First-principles data

We ran TPSSh on C2Cl4N3Sb (space group Cmcm) and found that its computed direct band gap is 2.405 eV.
We ran rSCAN on hexagonal PbRbAs (space group #186) (remark: doubtful: it includes the strain energy of another functional's geometry) and found that its formation energy from the elements is -0.5 eV atom⁻¹.
We ran MACE-MPA-0 (machine-learned potential) on trigonal Sn₆CuAu₃Ni₂ (space group #162) and found that its C44 is 34.08 GPa, its Poisson's ratio (Voigt–Reuss–Hill average) is 0.339, its longitudinal wave velocity of the polycrystalline aggregate is 3.511 km s⁻¹, its shear sound speed (polycrystalline) is 1.735 km s⁻¹ and its Debye temperature from elastic constants is 211.1 K.
We ran PBEsol on trigonal Al₂CrMo₃C₂ (space group #156) (remark: doubtful: two programs disagree under PBEsol) and found that its reflectance R at λ = 589 nm is 40.46 % and its imaginary refractive index (589 nm) is 1.943.
We ran LDA on orthorhombic TaWSe₄ (space group #35) and found that its density of states N(E) averaged over approximately EF ± 0.2 eV is 0.503 states/eV per atom.
When rhombohedral CoLa₂MgO₆ (space group #148) (uniaxial strain ε = -0.8% along [0001]) is calculated with SOGGA11, the density of states N(E) averaged over approximately EF ± 0.2 eV is 0.591 states/eV per atom, the near-EF spin polarization is -99.76 %, the largest single-site spin moment (m_max) is 0.745 μB, the E_strain is 0.661 meV per atom and the σ_uniaxial (tensile > 0) is -1.675 GPa.
We ran PBEsol on tetragonal Ni₃Zn (space group #139) (in the unit cell of NbNi₃) and found that its density of states N(E) averaged over approximately EF ± 0.2 eV is 1.271 states/eV per atom, its Fermi velocity averaged over the Fermi surface is 1.998 10⁵ m/s, its near-EF spin polarization is -60.21 % and its largest single-site spin moment (m_max) is 0.498 μB.
We ran r²SCAN on ScMn2Al5 (space group I4/mmm) (-0.8% biaxial strain in the (001) plane) and found that its density of states N(E) averaged over approximately EF ± 0.4 eV is 0.387 states/eV per atom, its largest single-site spin moment (m_max) is 3.035 μB, its E_strain is 1.104 meV per atom and its average of the two in-plane principal stresses (tension taken as positive) is -1.584 GPa.
When orthorhombic Si₄CSn₃ (space group #25) ((001) in-plane biaxial strain of +2%, no out-of-plane cell relaxation) is calculated with TM, the density of states N(E) averaged over approximately EF ± 0.2 eV is 0.145 states/eV per atom.
When rhombohedral Zn₆S₅Te (space group #146) is calculated with r²SCAN, the mh* (harmonic average over directions) is 0.483 m_e.
When cubic SnHg₃S₄ (space group #221) (in the unit cell of Pb₃SnS₄) is calculated with vdW-DF3-opt2, the density of states N(E) averaged over approximately EF ± 0.2 eV is 0.255 states/eV per atom.
When tetragonal SnAuRhSc (space group #119) is calculated with PBEsol+DMFT, the computed bandgap is 0.0 eV.
When MnCo2Ir2ZnGa2 (space group P4mm) is calculated with PBEsol, the cell volume per atom is 12 Å3/atom.
When orthorhombic CrVB₂ (space group #38) (+0.75% (001) biaxial strain) is calculated with PBEsol, the computed bandgap is 0.0 eV.
We ran HISS on trigonal AlZnNi₄Ti₂ (space group #164) (uniaxial strain ε = -2.4% along [11̄00]) and found that its computed bandgap is 0.0 eV.
We ran r²SCAN on orthorhombic Zn₃Cu₄ (space group #71) and found that its a-axis length is 2.652 Å, its unit-cell edge length b is 3.514 Å, its lattice constant c is 18.47 Å, its volumetric mass density is 8.688 g/cc, its nearest-neighbor distance averaged over all atoms is 2.555 Å and its distance from zinc to the closest atom in its first coordination shell is 2.544 Å.
We ran HSE06+D3(BJ) on C8H8BrNO2 (space group P21) (at 2 GPa) and found that its computed bandgap is 3.3 eV.
When monoclinic InSbTe₂ (space group #12) (under 1 GPa) is calculated with PBEsol, the cell volume per atom is 35 Å3/atom.
When dhcp Al (+2.25% (0001) biaxial strain) is calculated with PET-MAD-S 1.6 (machine-learned potential), the cell volume per atom is 16 Å3/atom. As measured, unstrained Al (Fm-3m) has a volume of 16.41 Å³/atom (diffraction).
When orthorhombic FeTa₅ (space group #65) is calculated with r²SCAN, the volumetric mass density is 15.73 g/cc, the nearest-neighbor distance averaged over all atoms is 2.722 Å, the a-axis length is 4.647 Å, the unit-cell edge length b is 13.43 Å, the lattice constant c is 3.248 Å and the average distance from the Fe site to its 8 nearest neighbors is 2.751 Å.
When monoclinic Fe₅Si (space group #12) (spin-unpolarized) is calculated with PBEsol, the cell volume per atom is 10 Å3/atom.
We ran HSE06 on tetragonal Ga₃Cu (space group #136) and found that its computed bandgap is 0.0 eV.
When monoclinic SnPb₇S₆Se₂ (space group #10) ((100) in-plane biaxial strain of +3%, no out-of-plane cell relaxation) is calculated with PBE0 (remark: doubtful: the k-points may have missed a band edge, or a crossing of bands), the computed bandgap is 1.4 eV.
We ran r²SCAN on trigonal Hg₅MgTe₆ (space group #156) (+1.5% axial strain along [112̄0] at fixed cross-section) and found that its nearest-neighbor distance averaged over all atoms is 2.848 Å, its distance from magnesium to the closest atom in its first coordination shell is 2.820 Å and its distance from magnesium to the furthest atom in its first coordination sphere is 2.827 Å.